Computed values

Within HSEsol, tetragonal Mg3HfPd4 (P4/mmm) is found to have a volume of 16.2 Å³ per atom.
Within r²SCAN, tetragonal NaAlTe2 (I4/mcm) is found to have a volume of 29.4 Å³ per atom.
Within AM05, tetragonal Al2Se5 (I4/m) is found to have a volume of 24.4 Å³ per atom.
CuAgGe4P6 (Cm) was studied in HSEsol, where its volume equals 19.5 Å³ per atom.
Within PET-OMAD-S (machine-learned potential), alpha-Zn3V2O8 is found to have a volume of 11.1 Å³ per atom.
monoclinic GaAlB2P4 (Pm) (biaxially strained by -2.4% in the (100) plane) was studied in LDA, where its volume equals 14.8 Å³ per atom.
Within r²SCAN, beta-Nb2C (P-31m) is found to have a volume of 14.0 Å³ per atom.
Within HSE06, tetragonal Hf2CrIn (P4/mmm) (uniaxially strained by +1.6% along [100]) is found to have a volume of 19.2 Å³ per atom.
trigonal ZrSnSSe3 (P3m1) (1.5 GPa) was studied in r²SCAN+D3(BJ)-ATM, where its volume equals 24.3 Å³ per atom.
triclinic Pd7PtIn4 (P-1) was studied in SevenNet-0 (machine-learned potential), where its volume equals 17.2 Å³ per atom.
Within HISS+SOC, β-SnTe (uniaxially strained by +1% along [110]) is found to have a volume of 32.0 Å³ per atom. Experimentally, unstrained SnTe (Fm-3m) has a volume of 31.11 Å³/atom (diffraction).
Within HSE06, Nb5Mo (Cmmm) is found to have a volume of 17.4 Å³ per atom.
Within PET-OMAD-S+D3(BJ) (machine-learned potential), In3AlGa2P5Bi (Cm) is found to have a volume of 23.7 Å³ per atom.
Within HSE06, L12 TaIr3 (Pm-3m) (2 GPa) is found to have a volume of 14.6 Å³ per atom. Measurements on TaIr3 (Pm-3m) at ambient pressure find a volume of 14.70 Å³/atom (diffraction).
Within PBEsol, orthorhombic Ba2TlAlO5 (Imma) is found to have a volume of 15.8 Å³ per atom.
Within PBEsol, rhombohedral In3Al2As3Sb2 (R3m) (biaxially strained by -1.5% in the (10-10) plane) is found to have a volume of 28.0 Å³ per atom.